Simulation summary

r2SCAN+rVV10 run on LaCeGeI2 (P3m1) finished: net magnetization = 0.00 μB/atom
DFT (r2SCAN) run on HfV2Ni9 (P4/mmm) finished: net magnetization = 0.00 μB/atom
r2SCAN+U run on cubic perovskite KNiF3 finished: net magnetization = 0.00 μB/atom
DFT (r2SCAN) run on GdLuV2O8 (I-4m2) finished: net magnetization = 0.58 μB/atom
r2SCAN+U run on A-site-ordered perovskite EuCu3Mn4O12 finished: net magnetization = 0.18 μB/atom
r2SCAN+rVV10 run on Ba4PtSeBr2 (P2/m) finished: net magnetization = 0.20 μB/atom
DFT (r2SCAN) run on VFeCo2 (P4/mmm) finished: net magnetization = 0.71 μB/atom
DFT (r2SCAN) run on Ti5Ta2Pd (Fmm2) finished: net magnetization = 0.02 μB/atom
DFT (r2SCAN) run on strontium ruthenium oxide (SrRuO3) (P21/m) finished: net magnetization = 0.00 μB/atom; vs measured: SrRuO3 (orthorhombic perovskite, Pnma): saturation moment per atom 0.32 μB (single crystal, magnetization)
DFT (r2SCAN) run on manganese palladium telluride (Mn3Pd12Te) (P4/mmm) finished: net magnetization = 0.94 μB/atom
r2SCAN+U run on K5Ti3F14 (P4/mnc) finished: net magnetization = 0.14 μB/atom
r2SCAN+U run on lanthanum uranium molybdenum oxide (LaUMoO6) (P-31c) finished: net magnetization = 0.00 μB/atom